DFT (PBE) gives LaMnCo in Imma a maximum first-shell La–neighbour separation r_max of 3.325 Å.
DFT (PBEsol) gives a sheet of MoSe2 (on the lattice of MoS2) an E_vac − E_VBM of 5.3 eV.
PET-OMat-S (machine-learned potential) gives Mn3SO6 in R3 a volume per atom of 11 Å3/atom.
DFT (PBE) predicts that Mg5Zn2O7 in I4/mmm has a ΔHf of -2.3 eV per atom.
DFT (PBEsol) gives Sr2TiRuO6 in I4/m (on the lattice of Sr2HfRuO6) a net magnetization of 0.2 μ_B/atom.
DFT (LDA) gives Sr6PbSnO2 in P4/mmm (+1% uniaxial strain along [100]) a total energy per atom referenced to zero strain of 0.689 meV atom⁻¹ and a uniaxial stress (tension positive) of 0.927 GPa.
DFT (LDA) gives α-PbO in P4/nmm (-1% biaxial strain in the (001) plane) a calculated min. direct gap of 2.115 eV. When unstrained PbO (P4/nmm) is measured, the smallest direct gap is 2.84 eV (300 K, optical absorption).
DFT (PBEsol) gives SrZrO3 in P4mm a static dielectric constant ε0 of 77. In experiments on SrZrO3 (Pnma), the static permittivity is 30 (ceramic, at 11 GHz).
DFT (PBEsol) predicts that NiAl2O4 spinel (+1.5% uniaxial strain along [110]) has a density of electronic states g(E) within roughly 0.4 eV on either side of the Fermi level of 0.410 states/eV per atom, a spin polarization near EF of -99.87 %, a maximum site-projected spin moment of 1.562 μB, a total energy per atom referenced to zero strain of 0.923 meV atom⁻¹ and a uniaxial stress (tension positive) of 2.198 GPa.
DFT (PBE) predicts that La2TaNbN4 in P-6m2 (on the lattice of Sc2TaNbN4) has a calculated energy band gap of 0.0 eV.
SevenNet-l3i5 (machine-learned potential) predicts that NbWC in P3m1 has a softest optical mode frequency at q = 0 (negative if unstable) of 123.9 1/cm.
DFT (PBE) gives bcc Fe in Im-3m (-3.6% uniaxial strain along [001], other dimensions held) a net magnetization of 2.0 μ_B/atom. Experimentally, unstrained Fe (α, bcc, Im-3m) has a saturation moment per atom of 2.216 μB.